Simulation summary

| formula | symmetry | system | method | remark | theoretical electronic band gap [eV] | observed |
|---|---|---|---|---|---|---|
| Zn3MoN4 | Pmn21 | -3% biaxial strain in the (001) plane, other dimensions held | r2SCAN0 | - | 4.25 | - |
| Heusler MgNi2Sb | - | - | TM | - | 0.00 | - |
| delta′-NbN | P63/mmc | +1.5% uniaxial strain along [1-100], other dimensions held | HSE06 | - | 0.00 | unstrained NbN (phase not stated): band gap 0 eV (a metal, no gap) |
| intermetallic PdPt2Bi2 | R-3m, No. 166 | (0001) biaxial strain, ε∥ = +2%, ε⊥ = 0 | GGA-PBEsol | - | 0.00 | - |
| RuO2 | P42/mnm | +1.8% shear strain between [110] and [001] | MVS | - | 0.00 | unstrained RuO2 (P42/mnm): band gap 0 eV (a metal, no gap) |
| silica | C222_1, No. 20 | pressure: 6 GPa | LDA | - | 5.76 | SiO2 (phase not stated) at ambient pressure: band gap 8.95 eV |
| RbZnInBr6 (rubidium zinc indium bromide) | P312, No. 149 | - | RS-DDH | - | 5.11 | - |
| LaNiO4 (lanthanum nickel oxide) | P-1, No. 2 | - | optB88-vdW | - | 0.00 | - |
| CdP4 | P21/c | - | r²SCAN | - | 0.61 | band gap 1.0 eV (monoclinic) |
| Ba2RuAlO6 (barium ruthenium aluminum oxide) | Fm-3m, No. 225 | - | rev-vdW-DF2 | not the ground state | 0.00 | - |
| Pb2CdS2Se | Cm, No. 8 | - | LC-ωPBE+SOC | - | 4.86 | - |
| Zr3SnO8 | Cm | - | HSE06 | - | 5.54 | - |